Computed values

| formula | symmetry | system | method | remark | result | experimental value |
|---|---|---|---|---|---|---|
| Fr2KGaCl6 | Fm-3m, #225 | - | r²SCAN | doubtful | hole conductivity effective mass (directional harmonic mean) 2.489 mₑ | - |
| MgS | P3m1, #156 | - | HSE06 | - | average volume per atom 22.6 Å³/atom | MgS (Fm-3m): volume 17.61 Å³/atom (diffraction) |
| MnFe3B4 | Pmm2, #25 | - | HISS | - | DOS within ~0.2 eV of EF 0.190 states/eV per atom; spin polarization around the Fermi energy -34.02 %; maximum spin magnetic moment on a single atom 3.048 μB | - |
| Au3Cd | I4/mmm, #139 | uniaxially strained by -2% along [110] | PET-OMat-S (machine-learned potential) | - | average volume per atom 18.5 Å³/atom | unstrained Au3Cd (P4/mmm): volume 17.46 Å³/atom (diffraction) |
| YScN2 | C2, #5 | - | WC | doubtful: it includes the strain energy of another functional's geometry | E_form -1.94 eV/atom | - |
| CsPbI3 | Cmcm, #63 | -0.8% equibiaxial strain in (001) | B3LYP | - | strong-absorption onset (α = 10 μm⁻¹) 3.682 eV; reflectance at 589 nm 14.44 %; optical constant n at 589 nm 2.226; extinction coefficient κ (λ = 589 nm) 0.000; optical constant n at 193 nm 1.168; extinction coefficient κ (λ = 193 nm) 1.138 | unstrained CsPbI3 (phase not stated): refractive index 2.46 (at 435 nm) |
| YGe3 | Cmcm, #63 | 2 GPa | PET-OMat-S (machine-learned potential) | - | bulk modulus K 81 GPa | - |
| Co4Mo3 | I4/mmm, #139 | - | EAM (force field) | doubtful: it relaxed to a cell whose proportions differ from the given one's by over 8% | isotropic shear modulus μ (Hill approximation) 66.76 GPa; isotropic Young's modulus in the Voigt–Reuss–Hill (VRH) scheme 176.7 GPa; C11 229.8 GPa; C12 145.0 GPa; C13 140.3 GPa; C33 195.8 GPa | - |
| Mg4Nb2O9 | P321, #150 | P321 ordering, 50% unlike pairs | PBEsol | - | energy relative to the P-3c1 ordering 139.0 meV atom⁻¹ | - |
| Al2TeSe | P-3m1 | - | LDA | - | E_form -0.47 eV/atom | - |
| MoRu2Al6 | Fmmm | - | r²SCAN | - | cell parameter a 4.484 angstrom; lattice constant b 8.456 angstrom; c 13.49 angstrom; density ρ 5.973 g/cm³; mean NN distance 2.579 angstrom; minimum first-shell coordination distance d_min of Mo 2.618 angstrom | - |
| BaTiRuO6 | P-31c, #163 | - | optPBE-vdW | doubtful: it includes the strain energy of another functional's geometry | energy relative to the P312 ordering -0.140 meV atom⁻¹ | - |
| C7H5Br2NO2 | P-1 | -3% uniaxial strain along [001], other dimensions held | OFR2 | - | calculated Eg (direct) 2.764 eV | - |
| MgZr3O | Cmcm, #63 | - | r2SCAN+rVV10 | - | DOS within ~0.2 eV of EF 0.553 states/eV per atom | - |
| CGe13Si2 | P3m1, #156 | +2% equibiaxial strain in (0001) | HSE06 | - | calculated VBM–CBM gap 0.00 eV | - |
| Ru5Ir | Cmmm, #65 | same cell size and shape as Fe5Ir | N12 | - | DOS within ~0.2 eV of EF 1.442 states/eV per atom | - |
| Ti2NbS3Te3 | P3m1 | on the lattice of Hf2NbS3Te3 | SOGGA | - | DOS within ~0.2 eV of EF 0.736 states/eV per atom | - |
| 4Hb-TaSe2 | P63/mmc | -0.8% uniaxial strain along [11-20] | vdW-DF2 | - | DOS within ~0.4 eV of EF 0.579 states/eV per atom | - |
| NbS2 | P-6m2 | at 1 GPa | r2SCAN+D3(BJ) | - | cell parameter a 3.318 angstrom; c 6.400 angstrom; density ρ 4.273 g/cm³; mean NN distance 2.465 angstrom; minimum first-shell coordination distance d_min of S 2.465 angstrom; longest S bond length in the first coordination shell 2.465 angstrom | NbS2 (P-6m2): a = 3.29 Å (film, 1 layer, 30 K, LEED); NbS2 (rhombohedral, R3m) at ambient pressure: density 4.4 g/cm³ (298 K) |
| CdV2O6 | P-31m, #162 | - | CHGNet 0.3.0 (machine-learned potential) | - | isotropic shear modulus μ (Hill approximation) 28.97 GPa; isotropic Young's modulus in the Voigt–Reuss–Hill (VRH) scheme 79.42 GPa; C11 172.7 GPa; C12 110.5 GPa; C13 66.39 GPa; C33 123.3 GPa | - |
| ZrTi3Co2Pb2 | Pm, #6 | - | PBEsol | - | reflectance at 589 nm 53.66 %; optical constant n at 589 nm 3.661; optical constant n at 193 nm 1.148; extinction coefficient κ (λ = 193 nm) 2.460 | - |
| CaV2O6 | C2/m, #12 | uniaxially strained by -1.5% along [010] | revTPSS | - | calculated Eg (direct) 2.979 eV | - |
| GeO | Pmma | - | mBEEF | doubtful | median photon energy of the optical transitions 1.176 eV | - |
| AlBNP | C2/m, #12 | - | r2SCAN+rVV10 | - | cell parameter a 12.46 angstrom; lattice constant b 3.215 angstrom; c 5.579 angstrom; density ρ 2.707 g/cm³; mean NN distance 1.669 angstrom; angle between the a and c axes of the conventional cell 114.7 ° | - |
| Mg2ZrTiPd4Bi4 | I-4, #82 | - | WC | doubtful: it includes the strain energy of another functional's geometry | E_form -0.50 eV/atom | - |
| MnRu | Pm-3m, #221 | same cell size and shape as MnFe | MGGAC | - | net spin moment 1.54 μB per atom | - |
| Ta3Nb | Cmcm, #63 | - | r²SCAN | - | E_form 0.00 eV/atom | - |
| TaNb3As4Se4 | C2, #5 | 5 GPa | HSE06 | - | DOS within ~0.4 eV of EF 0.397 states/eV per atom | - |
| CaY2Au2AgIn3 | Imm2, #44 | - | HISS | - | DOS within ~0.4 eV of EF 0.346 states/eV per atom | - |
| Cs3TbF6 | Fm-3m, #225 | - | PBEsol | - | cell parameter a 9.912 angstrom; density ρ 4.581 g/cm³; mean NN distance 2.507 angstrom | a = 9.8 Å (diffraction) |
| AuInSTe | R3m, #160 | - | r²SCAN | doubtful | average vF 3.951 10⁵ m/s | - |
| Ti2NbB4 | Immm, #71 | - | TPSS | - | DOS within ~0.2 eV of EF 0.305 states/eV per atom | - |